Calculated properties

LDA run on AlAu (Fd-3m) finished: average volume per atom = 17 Å³/atom
BLYP run on Mo2TiN3 (P63/mmc) (remark: doubtful: it includes the strain energy of another functional's geometry) finished: relative energy E_rel (reference: P-3m1 ordering) = -2.326 meV atom⁻¹
PBE run on HCdSeCl (P63mc) finished: ρ_calc = 3.858 g/cc, average nearest-neighbor distance ⟨dNN⟩ = 2.142 Å, lattice constant a = 4.260 Å, lattice constant c = 12.48 Å, average distance from the Se site to its first coordination shell = 1.483 Å
PBEsol run on TiSnPb2O6 (Fm-3m), at 4.5 GPa finished: electron effective mass = 0.27 mₑ
r²SCAN+rVV10 run on Al3P2As (Cc) (remark: doubtful: it includes the strain energy of another functional's geometry) finished: formation enthalpy = -0.7 eV per atom
GFN1-xTB (tight binding) run on GaIn5P6 (P3m1), +0.75% uniaxial strain along [0001] finished: total energy per atom referenced to zero strain = 0.386 meV atom⁻¹, σ (uniaxial, tension positive) = 0.683 GPa
MACE-MPA-0 (machine-learned potential) run on Ti2CuMnY4O12 (P-1), -1.5% biaxial strain in the (001) plane finished: total energy per atom referenced to zero strain = 4.281 meV atom⁻¹, average in-plane normal stress (+ tensile, − compressive) = -3.867 GPa
PBEsol run on CdPbSe2 (Cm) finished: computed electronic band gap = 0.4 eV
PBEsol run on InBPSb (P3m1) finished: density of states N(E) averaged over approximately EF ± 0.4 eV = 0.327 states/eV per atom
WC run on diamond cubic Si (Fd-3m) finished: average volume per atom = 20 Å³/atom [measured: volume 20.02 Å³/atom (298 K, diffraction)]
PBE run on CuAgO (Cmme), +2.4% uniaxial strain along [001] finished: wavenumber of the lowest-lying optical phonon at the Brillouin zone centre (negative if imaginary) = 27.42 cm⁻¹
PET-MAD-S 1.6 (machine-learned potential) run on AlLaPAs (Pmm2) finished: formation enthalpy = -0.8 eV per atom
LDA run on cubic NiRbF3 finished: largest single-site spin moment (m_max) = 1.429 μB
PET-OMAD-S (machine-learned potential) run on CdMgSSe (P3m1), +2.4% biaxial strain in the (10-10) plane finished: average volume per atom = 26 Å³/atom
PBE run on OsSe2 (Pnnm) finished: computed smallest valence-to-conduction band gap at the same k-point = 0.760 eV
GW (G0W0@PBE) run on ordered AlP0.5As0.5 (Pmn21) finished: computed smallest valence-to-conduction band gap at the same k-point = 2.415 eV
PBEsol run on Li2TaNbO6 (R-3), -1.2% biaxial strain in the (0001) plane finished: out-of-plane strain normal to (0001) = 0.887 %
RPBE run on FeSi-type RuSi (P213) finished: average volume per atom = 13 Å³/atom
PBEsol run on Nb2Hf3Ti2C7 (Imm2), at 20 GPa finished: longest Ti–neighbour distance in the first coordination sphere = 2.195 Å, ΔV/V0 = -6.187 %
PBE run on ordered AlAs0.5Sb0.5 (R3m), +6.75% shear strain between [1-100] and [0001] (remark: without LO-TO splitting) finished: ω_max(Γ) = 345 cm⁻¹
PBE run on NiSi2 (Fm-3m), +1% biaxial strain in the (111) plane (remark: without LO-TO splitting) finished: ω_max(Γ) = 315 cm⁻¹
rev-vdW-DF2 run on WMoSe4 (P-6m2) finished: average volume per atom = 21 Å³/atom
PBE run on ordered SnS0.5Se0.5 (P4/mmm) (remark: without LO-TO splitting) finished: ω_max(Γ) = 92 cm⁻¹
PBEsol run on rutile GeO2, at 12 GPa finished: direction-averaged hole mass mh (harmonic mean) = 1.211 mₑ
PBEsol run on lucabindiite (KAs4O6Cl) (remark: doubtful: it includes the strain energy of another functional's geometry) finished: formation enthalpy = -1.3 eV per atom
PBE run on AlTlF4 (P4/mmm) finished: computed electronic band gap = 4.2 eV
PBEsol run on Cu3Ba2ScO7 (Pmmm) finished: average volume per atom = 12 Å³/atom
PBE run on SnRuSr2O6 (I4/m), +1% biaxial strain in the (100) plane (remark: not the ground state) finished: net spin moment = 0.2 μ_B/atom
PBEsol run on SnGe3Si2N8 (Pm), +1.6% uniaxial strain along [010], other dimensions held finished: average nearest-neighbor distance ⟨dNN⟩ = 1.806 Å, shortest N–neighbor distance in the first coordination shell = 1.710 Å, longest N–neighbour distance in the first coordination sphere = 2.013 Å
SevenNet-l3i5 (machine-learned potential) run on ordered Ta0.5Nb0.5 (Cmmm), +2.25% shear strain between [010] and [001] finished: wavenumber of the lowest-lying optical phonon at the Brillouin zone centre (negative if imaginary) = 99.22 cm⁻¹
LDA run on SnMoS2Se2, nanosheet, on the lattice of ZrSnS2Se2 (remark: doubtful) finished: density of states N(E) averaged over approximately EF ± 0.2 eV = 0.415 states/eV per atom
PET-OMat-S (machine-learned potential) run on Hf3Zr3N4 (Cm), -2% uniaxial strain along [001] finished: average volume per atom = 14 Å³/atom